1. Cd2ZnS3 (space group I-4m2, #119): MACE-MPA-0 (machine-learned potential) V/N 24 Å³ per atom
2. CrCdSTe (space group P3m1): SevenNet-l3i5 (machine-learned potential) (remark: doubtful: it relaxed to a cell whose proportions differ from the given one's by over 8%) V/N 22 Å³ per atom
3. MgZnO2 (space group P-6m2): GGA-PBEsol V/N 11 Å³ per atom
4. LiBaBi (space group P-6m2, #187): PET-MAD-S 1.6 (machine-learned potential) V/N 34 Å³ per atom
5. LaVN2 (space group P4/mmm, #123): GGA-PBEsol (remark: not the ground state) V/N 14 Å³ per atom
6. In5PAs4 (space group Cm, #8): r²SCAN V/N 28 Å³ per atom
7. rubidium hexabromoantimonate(IV) (space group Fm-3m, #225), (001) biaxial strain, ε = -3%: GGA-PBEsol V/N 32 Å³ per atom; vs measured: unstrained Rb2SbBr6 (I41/amd): volume = 34.54 Å³/atom (diffraction)
8. Co3Sn2 (space group R-3m): GGA-PBEsol V/N 15 Å³ per atom
9. YCuOS (space group Pmm2, #25), external pressure of 5 GPa: GGA-PBE V/N 17 Å³ per atom
10. wurtzite CdS (space group P63mc): GGA-PBE V/N 26 Å³ per atom; vs measured: volume = 25.12 Å³/atom (diffraction)
11. RbAu3Se2 (space group P-3m1, #164), +1.5% strain applied along the [0001] axis: MACE-MPA-0 (machine-learned potential) V/N 32 Å³ per atom; vs measured: unstrained RbAu3Se2 (P-3m1): volume = 28.17 Å³/atom (diffraction)
12. Cd3ZnSe2Te2 (space group Cm), -1% uniaxial strain along [001]: PET-OMat-S+D3(BJ) (machine-learned potential) V/N 30 Å³ per atom
13. silica (space group P6222, #180), +0.5% strain applied along the [1-100] axis: BKS (force field) V/N 14 Å³ per atom; vs measured: unstrained SiO2 (P6222): volume = 13.23 Å³/atom (diffraction)
14. WTa3O8 (space group Pmmm): GGA-PBE V/N 12 Å³ per atom
15. BAlSb2 (space group P-4m2), +2.4% uniaxial strain along [110]: GGA-PBEsol V/N 23 Å³ per atom
16. Cs2YAgF6 (space group Fm-3m, #225), (110) biaxial strain, ε = +3%: WC V/N 20 Å³ per atom